DFT results

At the GGA-PBE level, the neutral point defect V<sub>Bi</sub> (site 1 of 2) in bismuth titanium tungsten oxide Bi<sub>2</sub>TiWO<sub>8</sub> (C2) (calculated in a cell of 24 atoms) shows a total magnetization of the cell of 1 μB and a largest local magnetic moment (spin contribution) of 0.415 μB. According to HSE06@PBE, the tin hafnium oxide SnHf<sub>2</sub>O<sub>6</sub> (C222) has a theoretical band gap of 5.4 eV. At the PET-OMat-S+D3(BJ) (machine-learned potential) level, CsSrI<sub>3</sub> (cesium strontium iodide) (P1) (remark: doubtful) shows a highest Gamma-point phonon wavenumber of the calculated cell of 145.9 1/cm. According to LDA, the (111) surface plane of antifluorite potassium sulfide (12.7 Å thick film) has an electron affinity χ of 1.5 eV. At the PBE+D3(BJ) level, Bi<sub>2</sub>O<sub>2</sub>Se (bismuth oxyselenide) (I4/mmm) (remark: doubtful: it includes the strain energy of another functional's geometry) shows a heat of formation of -1.0 eV atom⁻¹. In experiments on it, the formation enthalpy is -438 kJ/mol (give or take 0.035, at 298 K, from decomposition pressures). According to GGA-PBEsol, the ruthenium nickel silicide RuNiSi<sub>2</sub> (P2<sub>1</sub>) has a cell parameter a of 4.557 Å, a cell length b of 4.599 Å, a unit cell dimension c of 4.558 Å, a ρ of 7.507 g/cc, a mean nearest-neighbour distance of 2.366 Å and a cell angle beta (conventional cell) of 90.01 degrees. At the r²SCAN+D4 level, SbSeI (antimony selenoiodide) (Pnma) shows a theoretical largest energy gap near the Fermi level of 1.592 eV and a theoretical energy gap between occupied and unoccupied states of 1.592 eV. As measured, it has a band gap of 1.7 eV (single crystal, indirect). At the LDA level, the (100) surface plane of NbTi intermetallic (Cmmm) (8.1 Å thick film) shows a DOS near E<sub>F</sub> (about ±0.2 eV) of 1.298 states/eV per atom.